First-principles data

SevenNet-l3i5 (machine-learned potential) run on NiCo2Si6 (Immm) finished: volume = 12.9 Å³/atom
DFT-PBEsol run on columbite-type MgNb2O6 finished: volume = 11.3 Å³/atom [expt.: volume 11.31 Å³/atom (diffraction)]
PW91 run on CrRh3 (Pm-3m) finished: volume = 13.6 Å³/atom
DFT (LDA) run on BaHg2P2 (P-3m1) finished: volume = 24.3 Å³/atom
PET-MAD-S 1.6+D3(BJ) (machine-learned potential) run on 4H-SiC, 4 GPa finished: volume = 10.1 Å³/atom [expt.: SiC (R3m) at ambient pressure: volume 10.36 Å³/atom (diffraction)]
CHGNet 0.3.0 (machine-learned potential) run on VN (Fm-3m) finished: volume = 8.8 Å³/atom [expt.: volume 8.77 Å³/atom (diffraction)]
r2SCAN+rVV10 run on ordered PbSnSe1.5S0.5 (I4/mmm), 2 GPa finished: volume = 26.5 Å³/atom
PET-OMAD-S+D3(BJ) (machine-learned potential) run on ordered Cd0.5Hg0.25Zn0.25S (P3m1), P3m1 site ordering, fraction of unlike pairs = 30% finished: volume = 22.8 Å³/atom